We ran HSE06@PBE on MgO2Zn (#156) (biaxially strained by +1% in the (0001) plane) and found that its computed minimum direct band gap is 3.446 eV. Measurements on MgO2Zn (alloy, P63mc) find a band gap of 4.5 eV (film). We ran MACE-MPA-0 (machine-learned potential) on CdTe3Zn2 (#186) and found that its cell volume per atom is 32.1 Å^3/atom. We ran GFN1-xTB (tight binding) on osbornite (titanium(III) nitride) and found that its polycrystalline longitudinal sound velocity is 8.187 km s⁻¹, its polycrystalline shear wave velocity is 4.299 km s⁻¹ and its θ_D from elastic constants is 684.0 K. Experiment gives it a longitudinal speed of sound of 9.4 km/s (Brillouin scattering), a transverse speed of sound of 5.72 km/s (Brillouin scattering) and a Debye temperature of 636 K (B1, calorimetric, computed per mole of metal atoms, not per mole of all atoms, low-temperature specific heat). When CuMgO3 (#148) is calculated with SevenNet-0 (machine-learned potential), the compression modulus is 136 GPa. We ran PBE on D022 hafnium trialuminide and found that its density is 6.206 g/cm3, its average nearest-neighbour interatomic distance is 2.792 Å, its lattice constant a is 3.948 Å, its c-axis length is 8.907 Å and its ⟨d_NN⟩ (Hf site, 12-fold coordination) is 2.914 Å. Experiment gives HfAl3 (I4/mmm) a = 3.893, c = 8.925 Å (D022). When MoO6Te (#127) (10 GPa) is calculated with GLLB-SC (remark: doubtful), the m_e* is 0.31 m₀. We ran SCAN on LuO3V (#221) (same cell size and shape as PrVO3) and found that its density of states N(E) averaged over approximately E_F ± 0.2 eV is 0.596 states/eV per atom. When AlCo2Ga (#123) (under biaxial strain of +2% in the (110) plane, other dimensions fixed) is calculated with PET-MAD-S 1.6 (machine-learned potential), the elastic strain energy is 11.46 meV per atom and the average in-plane stress (tensile positive) is 7.712 GPa. When rutile-type ruthenia is calculated with PBEsol, the lattice constant a is 4.463 Å, the c-axis length is 3.092 Å, the density is 7.175 g/cm3, the average nearest-neighbour interatomic distance is 1.932 Å, the min. Ru–1NN distance is 1.932 Å and the maximum first-shell bond length around ruthenium is 1.972 Å. Experimentally, it has a = 4.52, c = 3.12 Å (C4 (rutile) type) and a density of 6970 kg/m³ (tetragonal, 298 K). We ran PBE on Ag3Cl4Na (#215) and found that its density is 3.581 g/cm3, its average nearest-neighbour interatomic distance is 2.629 Å, its lattice constant a is 6.095 Å and its ⟨d_NN⟩ (Cl site, 4-fold coordination) is 2.640 Å. When Cu2NiRu (#8) is calculated with r2SCAN (remark: doubtful: it includes the strain energy of another functional's geometry), the formation energy per atom is 0.21 eV/atom. We ran PBEsol on Ag3BiCa3P2 (#174) (remark: doubtful) and found that its polycrystalline shear modulus in the Voigt-Reuss-Hill approximation is 40.45 GPa, its Young's modulus E in the Hill approximation is 102.0 GPa, its elastic tensor component C11 is 121.3 GPa, its elastic tensor component C12 is 45.29 GPa, its elastic tensor component C13 is 45.86 GPa and its elastic tensor component C33 is 123.1 GPa.